First-principles data

1. trigonal Cs<sub>3</sub>NaCl<sub>2</sub> (P-3m1): r2SCAN+rVV10 formation energy -1.48 eV per atom
2. trigonal MnP<sub>9</sub>F<sub>2</sub> (P-3m1): r2SCAN+rVV10 formation energy -0.67 eV per atom
3. tetragonal In<sub>2</sub>TiOBr<sub>4</sub> (P4mm): r²SCAN formation energy -1.39 eV per atom
4. orthorhombic VCoB<sub>3</sub> (Cmcm): r²SCAN volume 7.7 Å³ per atom; vs measured: volume = 7.95 Å³/atom (diffraction)
5. Sr2MgUO6 (P21/c): r²SCAN formation energy -3.31 eV per atom
6. orthorhombic GdCrS<sub>3</sub> (Pnma): GGA-PBE formation energy -1.41 eV per atom
7. orthorhombic ReTcB<sub>4</sub> (Pmmn), compare: mixture: PBEsol against the same mixture energy in PBEsol above the mixture of its competing phases -3 meV per atom
8. Ca3BiI3 (Pm-3m): GGA-PBE formation energy -1.37 eV per atom